| Compound | Symmetry | Case | observed | Functional | Remark | Result |
|---|---|---|---|---|---|---|
| Al1 Ga1 In2 O6 | Cm | +2.25% uniaxial strain along [010] | - | LDA | doubtful | direction-averaged hole mass mh (harmonic mean) 2.215 m_0 |
| K1 Mg1 Sb1 | P4/nmm | -4.5% biaxial strain in the (110) plane | - | GW (G₀W₀@PBE) | - | computed direct gap Eg,dir 2.075 eV |
| Tl | P63/mmc | - | volume 28.57 Å³/atom (297 K, diffraction) | PBE+D3(BJ) | - | volume per atom 29.6 Å³ per atom |
| Al1 Se4 V1 | - | two-dimensional crystal, -0.75% biaxial strain in its plane | - | PBEsol | - | E(ε) − E(0) 0.918 meV/atom; average in-plane stress (tensile positive) -0.629 N/m |
| InGaS2 | - | sheet | - | optB86b-vdW | - | electron effective mass m* 0.22 m_0 |
| HgBe2STe2 | P3m1 | - | - | PET-OMat-S (machine-learned potential) | - | arithmetic mean of the Voigt and Reuss shear moduli 16.28 GPa; Young's modulus (Voigt–Reuss–Hill average) 43.94 GPa; stiffness matrix element C11 56.48 GPa; stiffness matrix element C12 36.69 GPa; stiffness matrix element C13 38.76 GPa; stiffness matrix element C33 122.7 GPa |
| Ge2 Mg1 O6 Zn1 | R3 | on the lattice of MgZnSn2O6 | - | PBEsol | - | bulk modulus B0 26 GPa |
| ordered Sn0.25Ge0.5Si0.25 | Cm | R3m order with 75% unlike pairs | - | PBE | - | electronic DOS in a window of about ±0.4 eV centered on the Fermi energy 0.088 states/eV per atom; relative energy vs. the Cm ordering with 62% heteroatomic pairs 35.21 meV/atom |
| Mo1 S3 Se1 V1 | P3m1 | - | - | r2SCAN+rVV10 | - | electronic DOS in a window of about ±0.2 eV centered on the Fermi energy 0.095 states/eV per atom; DOS spin polarization near EF -48.11 %; maximum local spin moment 0.856 μB |
| Al2 As4 B1 Ga1 | Cm | +0.8% uniaxial strain along [100] | - | SevenNet-l3i5+D3(BJ) (machine-learned potential) | - | volume per atom 20.4 Å³ per atom |
| t-Te | - | +2.4% uniaxial strain along [0001] | - | r2SCAN | - | E(ε) − E(0) 2.628 meV/atom; uniaxial stress (+ tensile, − compressive) 0.999 GPa |
| C1 F2 Sc2 | P-3m1 | - | - | PBEsol | - | E_form -2.49 eV atom⁻¹ |